When ordered Sn0.25Ge0.75O2 (space group Cmmm, no. 65) (uniaxial strain ∥ [010]: -2.4%) is calculated with PBEsol, the volume is 9.9 Å³/atom.

We ran PBEsol on NdVO3 (space group Pm-3m, no. 221) and found that its density of states within about 0.2 eV of the Fermi level is 1.519 states/eV per atom, its spin polarisation near the Fermi level is 73.94 % and its largest spin moment on one atom is 3.169 μB.

We ran MACE-MPA-0 (machine-learned potential) on Hf3Zr4Sn (space group Pmm2, no. 25) and found that its shear modulus (Hill average) is 35.49 GPa and its Young's modulus (Hill average) is 95.45 GPa.

We ran PBEsol on Sr2VTaO6 (space group P4/mmm) (remark: doubtful: it includes the strain energy of another functional's geometry) and found that its formation energy is -2.96 eV/atom.

When HgAg3 (space group Pm-3m, no. 221) is calculated with PBE, the volume is 18.9 Å³/atom.

When Ta3Hf5Si8 (space group Pmm2, no. 25) is calculated with PET-OMat-S (machine-learned potential), the volume is 17.1 Å³/atom.

We ran PBE on MgY2GeS6 (space group P-6m2) and found that its volume is 23.7 Å³/atom.

We ran PBE+D3 on nitratine (sodium nitrate) (-3% isotropic strain within the (0001) plane) and found that its volume is 12.3 Å³/atom. When unstrained NaNO3 (R-3c) is measured, the volume is 12.28 Å³/atom (diffraction).